Calculated properties

At the r2SCAN level, BaAgSb (space group #109) shows a volume of 32 Å³ per atom. As measured, BaAgSb (P63/mmc) has a volume of 30.99 Å³/atom (diffraction).

At the LDA level, Sc3Hf2AlRh6 (space group #71) (under biaxial strain of -3.6% in the (010) plane, other dimensions fixed) shows a density of states within about 0.4 eV of the Fermi level of 0.596 states/eV per atom.

According to r2SCAN, NiAs-type BaO (space group P63/mmc) (+2% biaxial strain in the (10-10) plane) has an energy relative to the unstrained cell of 6.225 meV/atom and a mean in-plane stress, positive in tension of 2.567 GPa.

At the rVV10 level, TiMo2Se6 (space group P3m1) (-1.5% biaxial strain in the (0001) plane, other dimensions held) (remark: without LO-TO splitting) shows a highest zone-center phonon of 326 cm⁻¹.

At the LDA level, InAl4P5 (space group #82) shows a hole mass (harmonic mean over directions) of 0.316 m_e, a shear modulus (Hill average) of 45.94 GPa, a Young's modulus (Hill average) of 116.8 GPa, an elastic constant C11 of 136.8 GPa and an elastic constant C12 of 53.97 GPa.

At the HISS level, Be2Hg2STe3 (space group #25) shows a volume of 26 Å³ per atom.

According to LDA, AsO (arsenic monoxide) (space group #2) has a density of states within about 0.4 eV of the Fermi level of 0.149 states/eV per atom and a highest zone-centre vibration of the computed cell of 485.6 cm⁻¹.

At the PBEsol level, ZnAl5 (space group P-1) shows a density of 3.483 g/cm³, a mean distance to the nearest neighbour of 2.790 Å, a lattice constant a of 2.821 Å, a lattice constant b of 4.877 Å, a lattice constant c of 7.439 Å and a mean distance from the Zn site to its 12 nearest neighbours of 2.818 Å.

According to MS0, BaAg2F8 (space group I422) has a volume of 18 Å³ per atom.

At the HSE06 level, YLa2Ga3 (space group #123) shows a volume of 25 Å³ per atom.

At the PBEsol level, Ga2TaBiO8 (space group #65) shows a shear modulus (Hill average) of 88.90 GPa, a Young's modulus (Hill average) of 231.1 GPa, a Poisson's ratio (Hill average) of 0.300, a longitudinal speed of sound in a polycrystal of 6.227 km/s and a transverse speed of sound in a polycrystal of 3.329 km/s.

At the HSE06 level, LuNbGe4 (space group #38) (keeping the LuHfGe4 lattice) shows a density of states within about 0.2 eV of the Fermi level of 0.171 states/eV per atom.

According to PBEsol+DMFT, Ti2FeCoAl8 (space group #139) has a largest lasting moment of a d shell in the paramagnet of 0.550 μB, a largest instantaneous moment of a d shell of 1.676 μB and a mass enhancement of the quasiparticles of 1.514.

According to PBEsol, Mg3Y6Al2In (space group #71) has a bulk modulus of 58 GPa.

According to OFR2, Na3ScO3 (space group #221) (remark: doubtful) has a hole mass (harmonic mean over directions) of 3.470 m_e.

According to PBEsol, Ba4LiZn (space group P4/mmm) has a bulk modulus of 12 GPa.

At the optB88-vdW level, TiIrGe (space group #187) (uniaxial strain ε = +1.5% along [0001]) shows a volume of 16 Å³ per atom.

At the r2SCAN level, Ga5AlN6 (space group #156) shows a lattice constant a of 3.165 Å, a lattice constant c of 15.51 Å, a density of 5.671 g/cm³ and a mean distance to the nearest neighbour of 1.931 Å.

At the r2SCAN level, Hg2SiSe4 (space group #82) shows an electron effective mass of 0.15 electron masses.

At the HISS level, wurtzite beryllium monosulfide shows a computed band gap of 5.1 eV. As measured, BeS (F-43m) has a band gap of 5.5 eV.

According to WC, TiCo3Al2 (space group #123) has a magnetic moment of 0.1 μB per atom.

At the r2SCAN+D3(BJ) level, Na2RuO2Cl4 (space group I4/mmm) (remark: without LO-TO splitting) shows a highest zone-center phonon of 903 cm⁻¹.

According to HSE06, TaNb5S6 (space group P-31m) (+3% biaxial strain in the (0001) plane) has a volume of 16 Å³ per atom.

According to HSE06, rock-salt scandium(III) nitride (+1.5% biaxial strain parallel to (110)) (remark: without LO-TO splitting) has a highest zone-center phonon of 300 cm⁻¹. Experimentally, ScN (Fm-3m) has a highest zone-centre phonon of 340.7 cm⁻¹ (film, spectroscopic ellipsometry).

At the HSE12s level, ScRhCoCd (space group #44) shows a density of states within about 0.4 eV of the Fermi level of 0.519 states/eV per atom, a spin polarisation near the Fermi level of -16.92 % and a largest spin moment on one atom of 1.952 μB.

According to WC, ScHf4Ti (space group #38) (+2.4% biaxial strain parallel to (100)) has a density of states within about 0.2 eV of the Fermi level of 0.782 states/eV per atom.

According to r2SCAN+D3(BJ), AlSH (space group #1) (remark: doubtful) has a volume of 19 Å³ per atom.

At the PBEsol level, ZrPd3 (space group #221) shows a volume of 16 Å³ per atom. In the lab, ZrPd3 (P63/mmc) shows a volume of 15.74 Å³/atom (diffraction).

At the PBEsol level, ZnSiAs2 (zinc silicon diarsenide) (space group #33) shows a formation energy of -0.2 eV per atom. In the lab, ZnSiAs2 (I-42d) shows a formation enthalpy of -92.9 kJ/mol.

At the HSE06 level, AgInSe2 (AISe) (space group #166) shows a formation energy of -0.4 eV per atom. In the lab, AgInSe2 (I-42d) shows a formation enthalpy of -241.8 kJ/mol.

According to r2SCAN, NiAs-type aluminium arsenide (-2.4% biaxial strain parallel to (0001)) (remark: without LO-TO splitting) has a highest zone-center phonon of 380 cm⁻¹. In experiments on unstrained AlAs (zinc blende, F-43m), the highest zone-centre phonon is 363 cm⁻¹ (Raman).

At the PET-OMat-S (machine-learned potential) level, WRh2 (space group Immm) shows a volume of 15 Å³ per atom.